{"formula": "NaBa₂VO₄(O₂)", "sg": "No. 140", "xc": "G₀W₀@HSE06", "lowest direct HSE06+G0W0 bandgap [eV]": 4.92, "E_g^dir − E_g (HSE06+G0W0) [eV]": 0.00}
{"formula": "ordered ThI₀.₅Br₀.₅Cl₃", "sg": "No. 5", "case": "start: HSE06", "xc": "G₀W₀@HSE06", "lowest direct HSE06+G0W0 bandgap [eV]": 5.80, "E_g^dir − E_g (HSE06+G0W0) [eV]": 0.20}
{"formula": "LiTlTeCl₆", "sg": "No. 149", "case": "start: HSE06", "xc": "G₀W₀@HSE06", "lowest direct HSE06+G0W0 bandgap [eV]": 4.58, "E_g^dir − E_g (HSE06+G0W0) [eV]": 0.28}
{"formula": "rock salt scandium mononitride", "sg": "No. 225", "case": "start: HSE06", "xc": "G₀W₀@HSE06", "lowest direct HSE06+G0W0 bandgap [eV]": 2.45, "E_g^dir − E_g (HSE06+G0W0) [eV]": 1.07, "expt.": "smallest direct gap 2.1 eV (rock-salt)"}
{"formula": "K₂PtF₄", "sg": "No. 123", "xc": "G₀W₀@HSE06", "lowest direct HSE06+G0W0 bandgap [eV]": 6.08, "E_g^dir − E_g (HSE06+G0W0) [eV]": 0.20}
{"formula": "K2ZnTe2", "sg": "I4/mmm", "case": "start: HSE06", "xc": "G₀W₀@HSE06", "lowest direct HSE06+G0W0 bandgap [eV]": 4.91, "E_g^dir − E_g (HSE06+G0W0) [eV]": 0.46, "expt.": "K2ZnTe2 (Ibam): band gap 3.0 eV (powder, optical)"}
{"formula": "RbBrO3", "sg": "R3m", "case": "start: HSE06", "xc": "G₀W₀@HSE06", "lowest direct HSE06+G0W0 bandgap [eV]": 7.41, "E_g^dir − E_g (HSE06+G0W0) [eV]": 0.00}
{"formula": "Cs2VAsO5", "sg": "Pma2", "xc": "G₀W₀@HSE06", "lowest direct HSE06+G0W0 bandgap [eV]": 4.49, "E_g^dir − E_g (HSE06+G0W0) [eV]": 0.00}
{"formula": "LaWO4Br", "sg": "P-1", "case": "start: HSE06", "xc": "G₀W₀@HSE06", "lowest direct HSE06+G0W0 bandgap [eV]": 5.93, "E_g^dir − E_g (HSE06+G0W0) [eV]": 0.54}
{"formula": "trigonal cesium nonachlorodibismuthate", "sg": "No. 164", "case": "start: HSE06", "xc": "G₀W₀@HSE06", "lowest direct HSE06+G0W0 bandgap [eV]": 5.34, "E_g^dir − E_g (HSE06+G0W0) [eV]": 0.00, "expt.": "Cs3Bi2Cl9 (Pnma): smallest direct gap 4.42 eV (295 K, continuum onset)"}
{"formula": "LiZrIrSn", "sg": "No. 216", "case": "start: HSE06", "xc": "G₀W₀@HSE06", "lowest direct HSE06+G0W0 bandgap [eV]": 2.53, "E_g^dir − E_g (HSE06+G0W0) [eV]": 0.48}
{"formula": "Ca3AsBr3", "sg": "Pm-3m", "xc": "G₀W₀@HSE06", "lowest direct HSE06+G0W0 bandgap [eV]": 3.72, "E_g^dir − E_g (HSE06+G0W0) [eV]": 0.00}
{"formula": "BaPtF₄", "sg": "No. 140", "xc": "G₀W₀@HSE06", "lowest direct HSE06+G0W0 bandgap [eV]": 6.72, "E_g^dir − E_g (HSE06+G0W0) [eV]": 0.00}
{"formula": "Rb2Pb2O3", "sg": "I213", "xc": "G₀W₀@HSE06", "lowest direct HSE06+G0W0 bandgap [eV]": 3.43, "E_g^dir − E_g (HSE06+G0W0) [eV]": 0.03}
{"formula": "BaAgSF", "sg": "P4/nmm", "xc": "G₀W₀@HSE06", "lowest direct HSE06+G0W0 bandgap [eV]": 3.08, "E_g^dir − E_g (HSE06+G0W0) [eV]": 0.00}
{"formula": "Li₅AuAs₂", "sg": "No. 51", "case": "start: HSE06", "xc": "G₀W₀@HSE06", "lowest direct HSE06+G0W0 bandgap [eV]": 1.41, "E_g^dir − E_g (HSE06+G0W0) [eV]": 0.96}